[PET-OMat-S (machine-learned potential)] cubic CdTe, +4.5% uniaxial strain along [110]: volume = 37 Å³/atom [experiment: unstrained CdTe (F-43m): volume = 34.01 Å³/atom (diffraction)]
[optB88-vdW] SnSeS4 [P2/m], at 8 GPa: volume = 20 Å³/atom
[r2SCAN] YCo2Si2 (yttrium cobalt silicide) [I4/mmm]: volume = 14 Å³/atom
[HSE06] SrLaAgSeTe2 [Cmcm]: volume = 31 Å³/atom
[PBEsol+U] RbK4CuO2S [P4/mmm]: volume = 27 Å³/atom
[PBEsol] Ga2PAs [P21/m]: volume = 22 Å³/atom
[HISS] Ra2SrCaBr8 [C2/m], +3% uniaxial strain along [010]: volume = 36 Å³/atom
[optPBE-vdW] Al2Tl2SSe3 [P3m1]: volume = 24 Å³/atom